Calculated properties

Zn2SnGeP4 (space group I-4) | r2SCANh (remark: without LO-TO splitting) | highest optical phonon frequency at Γ 382 cm-1
indium sulfide (space group #109) | r2SCAN+rVV10 (remark: without LO-TO splitting) | highest optical phonon frequency at Γ 359 cm-1; vs observed: In2S3 (beta, I41/amd): highest zone-centre phonon 368 cm⁻¹ (300 K, Raman)
breyite (calcium metasilicate) | r2SCAN (remark: without LO-TO splitting) | highest optical phonon frequency at Γ 1055 cm-1
wurtzite-derived Zn2PN3 | HSEsol (remark: without LO-TO splitting) | highest optical phonon frequency at Γ 1027 cm-1
MgCdZn2S4 (space group #121) | r2SCANh (remark: without LO-TO splitting) | highest optical phonon frequency at Γ 373 cm-1
powellite (calcium molybdate) | PBE0 (remark: without LO-TO splitting) | highest optical phonon frequency at Γ 928 cm-1; vs observed: highest zone-centre phonon 879 cm⁻¹ (spontaneous Raman)
strontium lutetium oxide (space group #63) | PBE0 (remark: without LO-TO splitting) | highest optical phonon frequency at Γ 619 cm-1
Mg3MoO6 (space group #148) | r2SCAN (remark: without LO-TO splitting) | highest optical phonon frequency at Γ 829 cm-1